Computed values

* wadeite (K2O9Si3Zr): DFT (r2SCAN) shear modulus G 41.1 GPa, E-modulus 103 GPa, Poisson's ratio (μ) 0.25, theoretical density 3.10 g/cm3, bulk modulus of elasticity 67.2 GPa, universal anisotropy 0.32; vs experimental value: density = 3.16 g/cm³ (wadeite, calculated from X-ray cell)
* CsBi2S4 (P-1): r2SCAN+rVV10 ⟨V_Bader⟩(Cs) 35.5 Å3, ⟨V_Bader⟩(Bi) 22.7 Å3, ⟨V_Bader⟩(S) 30.7 Å3
* tetragonal IrPd4In5 intermetallic (P4/mmm, #123): DFT (r2SCAN) number of electrons in occupied 5d states per Ir atom 8.2, barycentre of the filled part of the Ir 5d band referenced to the Fermi energy -2.79 eV, number of electrons in occupied 4d states per Pd atom 9.4, barycentre of the filled part of the Pd 4d band referenced to the Fermi energy -3.39 eV, number of electrons in occupied 5s states per In atom 1.0, barycentre of the filled part of the In 5s band referenced to the Fermi energy -6.99 eV
* Ba3In3Sn8 (Immm): DFT (r2SCAN) Bader partial charge averaged over Ba sites 1.24 e, Bader partial charge averaged over In sites -0.10 e, Bader partial charge averaged over Sn sites -0.43 e
* triclinic Co6F7O5 (P1, #1): hybrid DFT (HSE06) calculated E_gap 1.7 eV
* C8H18Cd2Cl4N2O6 (P21/c): r2SCAN+rVV10 electric field gradient (EFG) Vzz at nitrogen nuclei -2.56 ×10²¹ V/m², N quadrupolar asymmetry parameter ηQ 0.13, magnitude of e²qQ/h at the N site 1.27 MHz, highest NQR transition frequency for N 0.989 MHz, electric field gradient (EFG) Vzz at cadmium nuclei 2.23 ×10²¹ V/m², Cd quadrupolar asymmetry parameter ηQ 0.62
* rhombohedral calcium titanate (R-3c, #167): DFT (r2SCAN) calculated logarithmic volume derivative of the minimum direct bandgap -1.79 eV, bulk modulus of elasticity 192 GPa; vs experimental value: CaTiO3 (Pnma): bulk modulus = 176 GPa
* Ca12As6N (R-3): r2SCAN+rVV10 number of electrons in occupied 4s states per As atom 1.8, barycentre of the filled part of the As 4s band referenced to the Fermi energy -10.99 eV, number of electrons in occupied 4p states per As atom 4.9, barycentre of the filled part of the As 4p band referenced to the Fermi energy -2.88 eV, number of electrons in occupied 2p states per N atom 4.9, barycentre of the filled part of the N 2p band referenced to the Fermi energy -3.13 eV
* Li2CaHfF8 (I-4): DFT (r2SCAN) mean atomic volume 11 Å³ per atom; vs experimental value: volume = 11.43 Å³/atom (diffraction)
* triclinic MgFe2(PO4)2(OH)2·8H2O (P-1, #2): r2SCAN+U shifted to the HSE06 gap refractive index (589 nm, 5° from c) 1.61, n (λ = 589 nm, E at 18° to b) 1.65, refractive index for 589 nm light polarised at an angle of 34° to the a-axis 1.67
* tetragonal gold aluminum selenide AuAlSe2 (I-42m, #121): r2SCAN+rVV10 shifted to the HSE06 gap static refractive index n(0) 2.62, optical dielectric constant 6.84, index of refraction n for 589 nm light 2.83, long-wavelength Δn 0.059, optical birefringence at 589 nm 0.001, Abbe number 8.8
* monoclinic Cs2SeTeTl (P21/m, #11): r2SCAN+rVV10 N(EF) 0.13 per eV per atom